Calculated properties

Cs3H2F (#71) by r2SCAN meta-GGA → average volume per atom 30.2 Å^3/atom
Sr5Ge2Si (I4/mcm), Ga substituting for Si, 1 in 4 by r2SCAN+SOC → DOS within ~0.4 eV of EF 0.576 states/eV per atom
AgSnSiAs3 (P1) by GGA-PBEsol → Si–neighbour distance averaged over the 4 closest atoms 2.388 Å
SnLa(0 0 1) (#63), thickness t = 11.0 Å by r2SCAN meta-GGA → calculated band gap 0.00 eV
TaP (tantalum monophosphide) (#109), Te_{P} center, 1 of 18 replaced by MS1 (remark: doubtful: it includes the strain energy of another functional's geometry) → ΔE_sub 2.51 eV
Ag3Cu9Ti4 (#221) by MACE-MPA-0 (machine-learned potential) → bulk modulus K 129 GPa
Ga8Te4Se3S (#1), Si_{Ga} center (site 3 of 8), 1 of 16 replaced by r2SCAN+D3(BJ) → calculated HOMO-LUMO energy gap ΔEHL 0.000 eV
InZnPd2 (#225) by r2SCAN-L → DOS within ~0.2 eV of EF 0.363 states/eV per atom, ⟨vF⟩ 9.845 10⁵ m/s
GaPd2Sr2(1 0 0) (#43), thickness t = 7.6 Å by r2SCAN meta-GGA (remark: doubtful: it includes the strain energy of another functional's geometry) → E_surf 0.90 J/m2
In3Ag4Au5 (#8), neutral V_{In} center (next to 3 Ag, 5 Au and 4 In), 36-atom simulation cell by r2SCAN+SOC → DOS within ~0.4 eV of EF 0.273 states/eV per atom
CuKH2 (#122) by AM05 → shear modulus (VRH average) 15.99 GPa, E_VRH 41.19 GPa, C11 70.25 GPa, C12 6.09 GPa, C13 24.24 GPa, C33 42.99 GPa
AgSeO3 (#11) by r2SCAN+D3(BJ) → DOS within ~0.2 eV of EF 0.658 states/eV per atom
AuPt2La2(1 0 0) (#127), thickness t = 11.5 Å by r2SCAN meta-GGA → electron work function 3.07 eV
Au4Si(1 1 0) (#121), thickness t = 8.0 Å by HSE06 hybrid DFT (remark: doubtful) → electron work function 4.36 eV
Mo2WZrS8 (#156) by GFN1-xTB (tight binding) (remark: doubtful: it relaxed to a cell whose proportions differ from the given one's by over 8%) → DOS within ~0.4 eV of EF 0.196 states/eV per atom
Pb2NaKBr6 (#146), Sb_{Pb} center (site 1 of 2), 1 of 6 replaced by SOGGA (remark: doubtful: the moment doesn't fit the electron count, so bands are partly filled on this k-mesh) → total spin moment ms of the cell 0.780 μB, maximum site-projected spin moment 0.193 μB
InPd(0 0 1) (#198), thickness t = 5.2 Å by DFT-LDA (remark: doubtful) → DOS within ~0.2 eV of EF 0.567 states/eV per atom
Ti8C3N5 (#2), neutral V_{N} center (site 1 of 3), 32-site supercell, all Δμ = 0 relative to the elemental phases by GGA-PBEsol → ΔEf 2.91 eV
CoRu2Mn3As3 (#38) by GGA-PBEsol → polycrystalline longitudinal sound velocity 5.629 km/s, aggregate shear-wave velocity VS 2.857 km/s, θD from the mean sound velocity 399.6 K
Ga2Rh4FeCr (#123), Pd_{Rh} center, 1 of 16 replaced by r2SCAN+rVV10 → DOS within ~0.4 eV of EF 0.515 states/eV per atom, spin polarisation in the vicinity of the Fermi level 27.00 %, total spin moment ms of the cell 32.61 μB, maximum site-projected spin moment 3.453 μB
CoLaSb2(1 0 0) (#129), thickness t = 6.5 Å by HSE06 hybrid DFT → calculated band gap 0.00 eV
scheelite gadolinium orthoniobate by HSE06 hybrid DFT → calculated band gap 5.47 eV; vs experimental value: GdNbO4 (monoclinic fergusonite, C2/c): band gap = 4.93 eV (powder, UV-vis diffuse reflectance)
InNaAs (#2) by GGA-PBEsol → shear modulus (VRH average) 13.03 GPa, E_VRH 34.15 GPa, Hill-averaged Poisson ratio 0.311, polycrystalline longitudinal sound velocity 3.271 km/s, aggregate shear-wave velocity VS 1.714 km/s, θD from the mean sound velocity 191.3 K
Ni3C (trinickel carbide) (#182), (11-20) surface plane, thickness t = 11.3 Å by HSE06 hybrid DFT (remark: doubtful: it includes the strain energy of another functional's geometry) → E_surf 2.30 J/m2